First-principles data

compound, symmetry, system, functional, result, experimental value
triclinic Ru7CoGe4Si4, P1, closely spaced dopants, DFT (PBE), lattice constant a 8.236 Å; lattice constant b 8.260 Å; lattice constant c 8.343 Å; shortest distance between the two Co atoms 2.808 Å, -
trigonal Mn2CaSb2, P-3m1, -, DFT (PBE), lattice constant a 4.456 Å; lattice constant c 7.465 Å, "a = 4.52, c = 7.456 Å (single crystal, 120 K, single-crystal XRD)"
orthorhombic AlRe2B2, Cmmm, -, r2SCAN meta-GGA, lattice constant a 3.042 Å; lattice constant b 11.53 Å; lattice constant c 3.024 Å; density 13.19 g/cm³; mean distance to the nearest neighbour 2.120 Å; shortest distance between two atoms 1.835 Å, -
tetragonal Al3Hf8Ge, P422, -, DFT (PBEsol), lattice constant a 6.685 Å; lattice constant c 5.227 Å, -
cubic NiMoTi2, Fm-3m, -, DFT (PBEsol), lattice constant a 6.080 Å, -
V2TaTiC4, P2/c, "Cr substituting for V (site 2 of 2), 25% Cr", DFT (PBE), lattice constant a 5.220 Å; lattice constant b 6.076 Å; lattice constant c 5.251 Å; mean distance from the doped site to its 6 nearest neighbours 2.112 Å; change in volume per atom -0.404 %, -
Ti (titanium), -, "slab cut parallel to the (10-10) plane, approximately 14 Å thick", DFT (PBE), lattice constant a 2.832 Å; lattice constant b 4.581 Å; mean distance to the nearest neighbour 2.663 Å; height between the outermost atoms 12.93 Å, -
zinc orthosilicate phase II, -, "antimony atom occupying a zinc lattice site, on 1 of 8 sublattice sites", DFT (PBE), lattice constant a 7.324 Å; lattice constant c 6.453 Å; mean distance from the doped site to its 4 nearest neighbours 2.275 Å; change in volume per atom 4.587 %, -